DFT results

According to r2SCAN+D3, rutile TiO2 (space group P42/mnm) has a high-frequency dielectric constant of 6.99. When it is measured, the electronic permittivity is 7.37 (rutile, weighted mean over directions).

According to optB86b-vdW, orthorhombic Cs₂Ba₃(P₂O₇)₂ (space group P2₁2₁2₁, orthorhombic) has a theoretical smallest direct gap of 4.94 eV.

According to r2SCAN, scheelite-type BaWO₄ has a lattice parameter a of 5.643 Å and a lattice constant c of 12.690 Å. As measured, BaWO4 (I41/a) has a = 5.61, c = 12.71 Å.

According to PET-MAD (a learned potential that was trained on r2SCAN), at its own relaxed structure and not DFT's, pyrite-type RuS2 (space group Pa-3) has a ΔHf of -0.69 eV/atom. In experiments on it, the formation enthalpy is -49.2 kcal/mol (298 K).

At the AM05 level, NaBrO3 (space group P213) shows a lattice parameter a of 6.789 Å. Experimentally, NaBrO3 (P213) has a = 6.72 Å (G0_1 (NaClO3 type), diffraction).

According to PBE, B1 ZrC has a modulus of elasticity in shear (isotropic) of 162 GPa, an orientation-averaged Young's modulus of 392 GPa, an orientation-averaged Poisson's ratio of 0.207, a C11 of 461 GPa, a C12 of 104 GPa and a C13 of 104 GPa. Measurements on it find a shear modulus of 164.5 GPa, a Young's modulus of 402 GPa (before irradiation), a Poisson's ratio of 0.2, a C11 of 470 GPa (roughly, at room temperature, from phonon dispersion curves) and a C12 of 100 GPa (rock salt (B1)).

At the BLYP level, MgO (remark: of the electrons alone, at long wavelengths) shows a refr. index of 1.77 and a birefringence δ of 0.000. Experimentally, it has a refractive index of 1.73 (periclase, single crystal, visible).

According to B3LYP, orthorhombic K₂O₂ (space group Cmce, orthorhombic) has a theoretical smallest direct gap of 4.38 eV.

According to PBEsol, tetragonal La₃Si₂ (space group P4/mbm, tetragonal) has a ΔHf of -0.65 eV/atom.

According to optB88-vdW, tetragonal Rh₂TiSn (space group I4/mmm, tetragonal) has a ΔHf of -0.71 eV/atom.

According to PBE, orthorhombic Ba₂HgS₅ (space group Pnma, orthorhombic) has a ΔHf of -1.17 eV/atom.

According to r2SCANh, tetragonal AuI (space group P4₂/ncm, tetragonal) has a theoretical smallest direct gap of 2.99 eV.

At the RPA level, CrB-type ZrNi (geometry optimized with r2SCAN) shows a cohesive energy per atom of 5.54 eV/atom. When it is measured, the cohesive energy is 5.88 eV per atom (B33 (CrB type)).

At the r2SCAN0 level, HgSO4 (space group Pmn21) shows a lattice parameter a of 6.599 Å, a b-axis length of 4.763 Å and a lattice constant c of 4.812 Å. In experiments on HgSO4 (Pmn21), a = 6.581, b = 4.785, c = 4.821 Å (diffraction, on the paper's own axes).

According to HSE06, orthorhombic Cs₂MgSn₃Se₈ (space group P2₁2₁2₁, orthorhombic) (remark: it relaxed far from the starting structure) has a theoretical E_gap of 2.49 eV. In experiments on Cs2MgSn3Se8 (P212121), the band gap is 1.92 eV (orthorhombic).

At the PBE level, alpha-Sr₃(PO₄)₂ shows a modulus of elasticity in shear (isotropic) of 36.9 GPa, an orientation-averaged Young's modulus of 96.1 GPa, an orientation-averaged Poisson's ratio of 0.302, a C11 of 133 GPa, a C12 of 60.7 GPa and a C13 of 45.0 GPa.

At the vdW-DF2 level, hexagonal Ni₂Mo₃O₈ (space group P6₃mc, hexagonal) shows a ΔHf of -1.84 eV/atom.

According to revPBE, hexagonal close-packed Lu has a modulus of elasticity in shear (isotropic) of 29.8 GPa, an orientation-averaged Young's modulus of 72.9 GPa, an orientation-averaged Poisson's ratio of 0.223, a C11 of 86.5 GPa, a C12 of 28.2 GPa and a C13 of 19.7 GPa. Experimentally, it has a shear modulus of 27.2 GPa (hcp, 300 K), a Young's modulus of 68.4 GPa (hcp), a Poisson's ratio of 0.261 (298 K), a C11 of 86.23 GPa (hcp, single crystal, 300 K), a C12 of 32 GPa (single crystal, ultrasonic) and a C13 of 28 GPa (hcp, single crystal, 300 K, adiabatic).

At the LDA level, Eu2W3O12 (space group C2/c) shows a volume per atom of 13.2 A^3/atom. Measurements on it find a volume of 13.89 Å³/atom (diffraction).

According to r2SCAN+D4, alpha-AlO(OH) has a modulus of elasticity in shear (isotropic) of 125 GPa, an orientation-averaged Young's modulus of 297 GPa, an orientation-averaged Poisson's ratio of 0.191, a C11 of 355 GPa, a C12 of 95.8 GPa and a C13 of 75.6 GPa. In experiments on it, the shear modulus is 117.2 GPa (by Brillouin spectroscopy, on a single crystal).

At the vdW-DF2 level, brucite Mg(OH)₂ (space group P3̄m1, trigonal) shows a ΔHf of -1.89 eV/atom. Experiment gives it a formation enthalpy of -924.5 kJ/mol (brucite, 298 K, calorimetry).

At the r2SCAN, corrected for spin-orbit coupling level, L12 Mn₃Ir shows a ΔHf of -0.36 eV/atom.

According to G0W0 from r2SCAN with spin-orbit coupling, NiPS3 (space group C2/m) (on the r2SCAN+rVV10 structure) has a theoretical E_gap of 2.33 eV. As measured, it has an optical gap of 1.8 eV (roughly, the onset of absorption above weak d–d peaks, between 10 and 400 K, by spectroscopic ellipsometry, on a single crystal).

At the HSEsol level, orthorhombic BaSi₂O₅ (space group Pnma, orthorhombic) shows a volume per atom of 14.8 A^3/atom. In experiments on it, the volume is 15.05 Å³/atom (diffraction).